PBE+D3(BJ) predicts that ordered TiS₀.₅Se₁.₅ [P3m1, no. 156] (fixed Mo₂SSe₃ cell) has a mean density of states in a window of roughly ±0.2 eV centred on EF of 0.373 states/eV per atom.
PBE gives Ba2LaSbO6 [R-3] (+2% biaxial strain in the (0001) plane, other dimensions held) a mean NN distance of 2.244 angstrom, a minimum first-shell coordination distance d_min of Ba of 2.841 angstrom and a maximum distance from Ba to its first-shell neighbors of 2.841 angstrom.
Experimentally, unstrained O3PbTi (P4mm) has a volume of 12.62 Å³/atom (298 K, diffraction). revPBE gives tetragonal perovskite O₃PbTi (uniaxially strained by -0.75% along [110]) an atomic volume of 14.7 Å^3/atom.
rVV10 predicts that Au₅Cl₄H [I4/mmm, no. 139] has a ΔEf of -0.04 eV per atom.